[r2SCAN meta-GGA] α-sodium borohydride (F-43m, no. 216): mean atomic volume = 9.2 Å³ per atom
[r²SCAN+D4] PoS2 (P-3m1, no. 164): mean atomic volume = 26.4 Å³ per atom
[HSE06 hybrid DFT] CsClF2 (R-3m): mean atomic volume = 23.2 Å³ per atom
[GGA-PBE] Mo2AuGeC (P3m1): mean atomic volume = 14.7 Å³ per atom
[r2SCAN meta-GGA] BiNiSe2 (P4/nmm, no. 129): mean atomic volume = 24.5 Å³ per atom
[r2SCAN meta-GGA] Na2AuPb (F-43m, no. 216): mean atomic volume = 22.6 Å³ per atom
[r2SCAN meta-GGA] AuBe2 (Fd-3m, no. 227): mean atomic volume = 10.9 Å³ per atom
[r²SCAN+rVV10] ordered InI0.5Br0.5 (Pmmn, no. 59): mean atomic volume = 33.6 Å³ per atom
[r²SCAN+rVV10] Ba3Bi4I2 (I4/mmm): mean atomic volume = 39.3 Å³ per atom
[r2SCAN meta-GGA] terbium monosulfide (TbS) (Fm-3m, no. 225): mean atomic volume = 21.2 Å³ per atom; vs observed: volume = 20.98 Å³/atom (diffraction)
[r2SCAN meta-GGA] LiPCl6 (R-3): mean atomic volume = 21.8 Å³ per atom
[r2SCAN meta-GGA] ZnMoO3(TeO3) (R3, no. 146): mean atomic volume = 14.5 Å³ per atom; vs observed: ZnMoO3(TeO3) (P21212): volume = 13.16 Å³/atom (293 K, diffraction)
[r2SCAN meta-GGA] Na3LuSi2O7 (P63/m, no. 176): mean atomic volume = 13.2 Å³ per atom; vs observed: volume = 13.41 Å³/atom (diffraction)
[r2SCAN meta-GGA] SrCuZnH (P4/nmm, no. 129): mean atomic volume = 18.8 Å³ per atom
[r²SCAN+rVV10] Ba2P (R-3m): mean atomic volume = 50.0 Å³ per atom
[r2SCAN meta-GGA] europium orthosilicate (Eu2SiO4) (P21/c, no. 14): mean atomic volume = 13.8 Å³ per atom; vs observed: Eu2SiO4 (Pnma): volume = 14.10 Å³/atom (diffraction)